Computed values

Compound & Symmetry & Case & Theory & Result & experiment \\
\hline
CaO & - & temperature: 300 & r2SCAN meta-GGA & c-axis lattice thermal conductivity at 300 K from the Boltzmann transport equation with r2SCAN 28.29 W m⁻¹ K⁻¹ & thermal conductivity 30 W/(m K) (300 K) \\
La4BiSe3 & Pmmm & - & r2SCAN meta-GGA & electron-phonon resistivity at 300 K 36.4 uOhm cm & - \\